Computed values

A (100) film of Rh$_2$InSn (about 9 Å thick ({110} on the underlying cubic axes), with Mg for the outermost In) was studied in r²SCAN, where its work function Φ equals 4.4 eV.
Substitutional cobalt on the silver site in CuAl2-type AgIn$_2$ (1 in 8) was studied in PBEsol (remark: doubtful: the k-mesh, or the interpolation on it, may be too coarse), where its D(E) averaged from about 0.4 eV below to about 0.4 eV above E$_F$ equals 0.423 states/eV per atom.
Within PBEsol, the tetragonal Sc$_4$FeGa$_3$(110) surface (P4/mmm) (11.3 Å film) is found to have a surface energy of 1.6 J/m2.
the tetragonal Sc$_4$AsSe$_3$(100) surface (I4/mmm) (5.4 Å film) was studied in PBEsol, where its work function Φ equals 3.5 eV.
A neutral iron vacancy in monoclinic Hf$_6$FeNi (C2/m) (32-atom cell, from the pure elements) was studied in HSE06 (remark: doubtful: it includes the strain energy of another functional's geometry), where its defect formation enthalpy ΔH$_f$ equals 0.1 eV.
trigonal SrYZn$_2$Ga$_2$ (P$\bar{3}$m1) was studied in HISS, where its D(E) averaged from about 0.2 eV below to about 0.2 eV above E$_F$ equals 0.311 states/eV per atom.
Within r²SCAN, the monoclinic PbAl$_2$TiO$_6$(001) surface (C2/c) (11.1 Å film) is found to have a surface energy of 1.0 J/m2.
the hexagonal Ru$_4$Rh$_3$(0001) surface (P6$_3$/m) (10.7 Å film) was studied in PET-OMat-S (machine-learned potential), where its surface energy equals 2.4 J/m2.
Within PET-MAD-S 1.6 (machine-learned potential), RbLiH2BrCl3 (P1) is found to have a polycrystalline transverse sound velocity of 1.594 km s⁻¹ and a θ$_D$^el of 182.8 K.
A neutral palladium antisite on the lanthanum site (12-fold site) in tetragonal La$_2$Pd$_5$Ge$_2$ (P4/mmm) (36-atom cell, from the pure elements) was studied in rev-vdW-DF2 (remark: doubtful: it includes the strain energy of another functional's geometry), where its defect formation enthalpy ΔH$_f$ equals 2.7 eV.
Within mBEEF, the (110) surface of ZrPtPdIn (F-43m) (4.6 Å film) is found to have a D(E) averaged from about 0.2 eV below to about 0.2 eV above E$_F$ of 0.776 states/eV per atom.
Within DD-RSH-CAM, substitutional fluorine on the oxygen site (6-fold site) in antiferrodistortive SrTiO$_3$ (4.17% F) (remark: doubtful) is found to have a cell spin magnetic moment of 0.250 μ_B and a maximum site-projected spin moment of 0.034 μ_B.
Within r²SCAN, trigonal Ti$_3$InAl$_4$N$_8$ (P3m1) is found to have a D(E) averaged from about 0.4 eV below to about 0.4 eV above E$_F$ of 0.249 states/eV per atom, a spin polarization ratio near the Fermi energy of 49.10 %, a maximum site-projected spin moment of 0.668 μ_B and a ΔE$_{mix}$ vs. P3m1 TiAlN$_2$ and P3m1 InAlN$_2$ of 29.29 meV atom⁻¹.
cubic Mg$_3$InO (Pm$\bar{3}$m) was studied in r²SCAN, where its bulk modulus K equals 74 GPa.
Substitutional rhenium on the vanadium site in trigonal CV$_2$ (P$\bar{3}$m1) (1 in 18) was studied in HSE06, where its D(E) averaged from about 0.4 eV below to about 0.4 eV above E$_F$ equals 0.360 states/eV per atom.
tetragonal Cd$_2$SPo (I$\bar{4}$2d) was studied in PET-MAD-S 1.6 (machine-learned potential), where its softest optical mode frequency at q = 0 (negative if unstable) equals 32.37 cm-1.
Within PBEsol, the trigonal Y$_3$PTe$_2$(10$\bar{1}$0) surface (P$\bar{3}$m1) (14.3 Å film) is found to have a surface energy of 1.2 J/m2.
CaRhO3 (Cmcm) was studied in r²SCAN, where its D(E) averaged from about 0.4 eV below to about 0.4 eV above E$_F$ equals 0.294 states/eV per atom, its spin polarization ratio near the Fermi energy equals -71.00 % and its maximum site-projected spin moment equals 0.583 μ_B.
orthorhombic Co$_3$B (Pnma) was studied in PET-OMat-S (machine-learned potential), where its V/N equals 9 Å3/atom. Experimentally, it has a volume of 9.54 Å³/atom (diffraction).
Within r²SCAN, the (10-10) surface of CsMgI3 (P63/mmc) (21.1 Å film) is found to have an E$_{vac}$ − E$_{CBM}$ of 1.7 eV.
CoSn2 (I4/mcm) was studied in MACE-MPA-0 (machine-learned potential), where its ΔH$_f$ equals -0.1 eV/atom.
Within HISS, substitutional platinum on the nickel site in tetragonal ScRh$_2$Ni (P4/mmm) (1 in 8) is found to have a D(E) averaged from about 0.4 eV below to about 0.4 eV above E$_F$ of 0.611 states/eV per atom.
Within HSE06, La2Ni2GeAs (P-6m2) is found to have a D(E) averaged from about 0.4 eV below to about 0.4 eV above E$_F$ of 0.415 states/eV per atom.
Substitutional platinum on the iridium site (4-fold site) in tetragonal Mg$_2$Ir$_5$AlB$_2$ (P4/mbm) (1 in 20) was studied in LDA, where its D(E) averaged from about 0.4 eV below to about 0.4 eV above E$_F$ equals 0.285 states/eV per atom.
Within PBEsol, a neutral oxygen vacancy (site 2 of 4) in orthorhombic TiSi$_3$O$_8$ (Pmmm) (36-atom cell, from the pure elements) is found to have a defect formation enthalpy ΔH$_f$ of 6.1 eV.
the orthorhombic HfNb$_3$CN$_2$(010) surface (Imm2) (11.1 Å film) was studied in LDA (remark: doubtful: it includes the strain energy of another functional's geometry), where its surface energy equals 2.1 J/m2.
A neutral silicon self-interstitial in orthorhombic CaLaGaSi (Amm2) (28-atom cell, from the pure elements) was studied in PBEsol, where its defect formation enthalpy ΔH$_f$ equals 1.1 eV.
Within MACE-MPA-0 (machine-learned potential), substitutional lead on the tantalum site (site 2 of 3) in trigonal Ta$_3$Nb$_3$W$_2$C$_4$ (P3m1) (1 in 12) is found to have an energy of substitution of 3.3 eV.
Within r²SCAN, tetragonal Pt$_3$PdNi$_4$ (P4mm) is found to have a D(E) averaged from about 0.4 eV below to about 0.4 eV above E$_F$ of 1.057 states/eV per atom, a spin polarization ratio near the Fermi energy of -56.87 % and a maximum site-projected spin moment of 0.944 μ_B.
the tetragonal Pt$_2$AgZn$_2$(100) surface (P4/mbm) (11.0 Å film) was studied in rev-vdW-DF2, where its work function Φ equals 4.9 eV.
Within PBEsol, the monoclinic Ag$_5$Cu$_2$(100) surface (C2/m) (9.5 Å film) is found to have a work function Φ of 4.4 eV.
In substituting for Cd (site 5 of 6) in MgCd6Se3Te4 (R3m) (1 in 18) was studied in r²SCAN, where its energy of substitution equals 0.8 eV.